## Ge (germanium)
PBE results
volume per atom: 24 A^3/atom
measured: volume = 22.63 Å³/atom (diffraction)

## Hf4Sn2SiGeO16 (P-4m2)
MACE-MPA-0+D3(BJ) (machine-learned potential) results
volume per atom: 12 A^3/atom

## Sn$_2$Au$_2$CuAg (#71)
PET-MAD-S 1.6 (machine-learned potential) results
volume per atom: 19 A^3/atom

## ZnNaAs (#129)
PBEsol results
volume per atom: 20 A^3/atom

## ordered InP$_{0.4}$As$_{0.6}$ (#160)
PET-MAD-S 1.6 (machine-learned potential) results
volume per atom: 27 A^3/atom

## MnP-type NiSi (Pnma)
PET-OMat-S (machine-learned potential) results
volume per atom: 12 A^3/atom
measured: volume = 12.10 Å³/atom (diffraction)

## ZrHf$_2$N$_4$ (#227)
PET-MAD-S 1.6 (machine-learned potential) results
volume per atom: 13 A^3/atom

## Al3Ag (Pm-3m)
PET-MAD-S 1.6 (machine-learned potential) results
volume per atom: 16 A^3/atom